Calculated properties

FHNa in C2/m, no. 12 was studied in PBEsol+D4, where its E<sub>form</sub> equals -1.77 eV atom⁻¹.
Within DFT-LDA, AlC<sub>2</sub>CsS<sub>6</sub> in R-3, no. 148 (remark: doubtful: it includes the strain energy of another functional's geometry) is found to have an E<sub>form</sub> of -0.35 eV atom⁻¹.
CSnV<sub>2</sub> in R-3m, no. 166 was studied in GGA-PBEsol, where its room-temperature resistivity equals 31.4 μΩ-cm.
Within SevenNet-l3i5 (machine-learned potential), AlAs<sub>4</sub>B<sub>2</sub>Ga in Amm2, no. 38 is found to have a bulk modulus K of 58 GPa.
AlGaN<sub>2</sub> in R-3m, no. 166 (at 4 GPa) was studied in HSE, where its theoretical lowest direct bandgap equals 4.476 eV.
Within optB88-vdW, Pt2Se3Te in P3m1 is found to have a theoretical energy band gap of 0.00 eV.
BaGa<sub>4</sub>O<sub>10</sub>Pb<sub>3</sub> in P1, no. 1 was studied in SevenNet-0 (machine-learned potential), where its shear modulus (VRH average) equals 23.22 GPa, its Young's modulus (Voigt–Reuss–Hill average) equals 61.05 GPa, its Poisson's ratio from the Hill-averaged bulk and shear moduli equals 0.315, its longitudinal wave speed c<sub>L</sub> in a polycrystal equals 3.563 km s⁻¹, its shear sound speed (polycrystalline) equals 1.854 km s⁻¹ and its θ<sub>D</sub> from the mean sound velocity equals 243.3 K.
Within MACE-MPA-0 (machine-learned potential), BaPt3 in R-3m (-4.5% uniaxial strain along [11-20]) is found to have a lowest q = 0 optical phonon frequency ν<sub>opt</sub> (minus sign if imaginary) of 35.52 1/cm.
Within GGA-PBEsol, Cu<sub>2</sub>MgSe<sub>2</sub>SiTe<sub>2</sub> in C2, no. 5 is found to have a bulk modulus K of 60 GPa.
TaTi<sub>3</sub> in Cmcm, no. 63 was studied in GGA-PBEsol, where its E<sub>form</sub> equals 0.05 eV atom⁻¹.
Within HSE, LaNiO<sub>4</sub> in P-1, no. 2 (+1% uniaxial strain along [001]) is found to have a magnetic moment per atom of 0.17 Bohr magnetons per atom.
GeHg<sub>2</sub>Te<sub>4</sub> in I-4, no. 82 (+1.12% shear strain between [001] and [100]) was studied in HSE, where its theoretical lowest direct bandgap equals 0.836 eV, its strain-induced change in total energy equals 0.235 meV per atom and its stress in shear equals 0.202 GPa. When unstrained GeHg2Te4 (I-4) is measured, the band gap is 0.4 eV (polycrystal, Goldsmid-Sharp estimate from the measured Seebeck maximum).